Measurements on NH4Cl (sal ammoniac, Pm-3m) find a formation enthalpy of -75.15 kcal/mol. B3LYP gives NH4Cl in P-43m a formation energy per atom of -0.56 eV/atom.

In experiments on PrNi (Cmcm), the volume is 22.06 Å³/atom (diffraction). r2SCAN+D3 predicts that orthorhombic PrNi in Cmcm has a volume per atom of 21.8 Å^3/atom.

As measured, Nb2SnC (P63/mmc) has a = 3.241, c = 13.802 Å. OFR2 gives Nb₂SnC MAX phase in P6₃/mmc an a of 3.261 angstrom and a unit-cell parameter c of 13.694 angstrom.

In the lab, KInSe2 (C2/c) shows a volume of 31.17 Å³/atom (diffraction). SCAN predicts that KInSe2 in C2/c has a volume per atom of 31.8 Å^3/atom.

LAK predicts that Li2GeO3 in Cmc21 (remark: without LO-TO splitting) has a highest optical phonon frequency at Γ of 818 cm⁻¹.

PBE+D3 predicts that Ba2B10O17 in P-1 has a computed Eg of 5.85 eV.

GGA-PBE gives half-Heusler HfNiSn in F4̄3m a formation energy per atom of -0.63 eV/atom.

HSE predicts that triclinic Na₂Be₄(B₂O₅)(BO₃)₂ in P1 has a volume per atom of 9.6 Å^3/atom.